a thermal average over PBEsol's bands (fitted to HSE06's, with spin-orbit coupling) gives HfOS (P213) (carriers: holes) a valence-band conductivity effective mass based on HSE06 bands of 1.074 m0.
DFT-r2SCAN gives LaAsO (I4₁/amd) a formation energy per atom of -2.53 eV per atom.
r2SCANh predicts that LaNb₃O₆ (P6₃22) (remark: without LO-TO splitting) has a highest-frequency Γ mode without LO–TO splitting of 716 cm-1.
DFT-r2SCAN gives a tetragonal Fe₃B(310) slab (I-4) a surface energy of 2.61 J m⁻².
DFT-r2SCAN predicts that a CaNb₄O₈(101) slab (Cm) has a surface energy of 0.87 J m⁻².
DFT-HSE06 predicts that triclinic La₂W₂O₉ has a V/N of 13.6 Å3/atom. Measurements on La2W2O9 (P-1) find a volume of 13.37 Å³/atom (293 K, diffraction).
DFT-r2SCAN predicts that SrGd₂ThAs₄ (P2/c) has a shear modulus of elasticity of 48 GPa and a Young modulus of 118 GPa.
r2SCAN+D4 predicts that TaSiTe (P4/nmm) has a V/N of 21.2 Å3/atom.
DFT-r2SCAN gives Be8GeSi2As2Se7 (Pmn21) a total magnetic moment per atom of 0.00 Bohr magnetons per atom.
r2SCAN, from the Fermi surface predicts that HfTaC₂ (I4₁/amd) has a mean free-carrier plasma frequency ωpl of 6.07 eV.
DFT-r2SCAN predicts that YNb3O6 (Cm) has a bulk modulus B0 of 123 GPa.
r2SCANh gives Cs₂CdZnAu₂Te₄ (C222) a low-frequency dielectric constant of 11.4.
DFT-r2SCAN predicts that Ni₃PtZn₄ (P4/mmm) has a formation energy per atom of -0.33 eV per atom.
DFT-r2SCAN gives ThRhSb (F-43m) a V/N of 25.1 Å3/atom.
DFT-HSE06 gives CsNbO3 (R-3) a theoretical Eg^dir of 5.38 eV, a theoretical E_gap with SO coupling of 5.29 eV, a crystallographic density Dx of 4.95 g/cm^3 and an energy relative to competing phases of 46 meV atom⁻¹.
DFT-r2SCAN gives Na₄Pd₂O (I4/mmm) (spin-orbit: if heavy) a phonon-limited resistivity at 300 K along the most conductive direction (r2SCAN, with any spin-orbit correction) of 6.09 μΩ cm, a resistivity anisotropy ρ_max/ρ_min (r2SCAN, with any spin-orbit correction) of 4.56, a ρph(77 K) from Ziman's formula (r2SCAN, with any SOC correction) of 1.57 μΩ cm, a relative increase in electron-phonon resistivity with temperature at 300 K in r²SCAN (spin-orbit correction included, if any) of 0.353 % per K, a Drude relaxation time at 300 K of 25.4 fs and a ħω_p (r²SCAN) of 4.84 eV.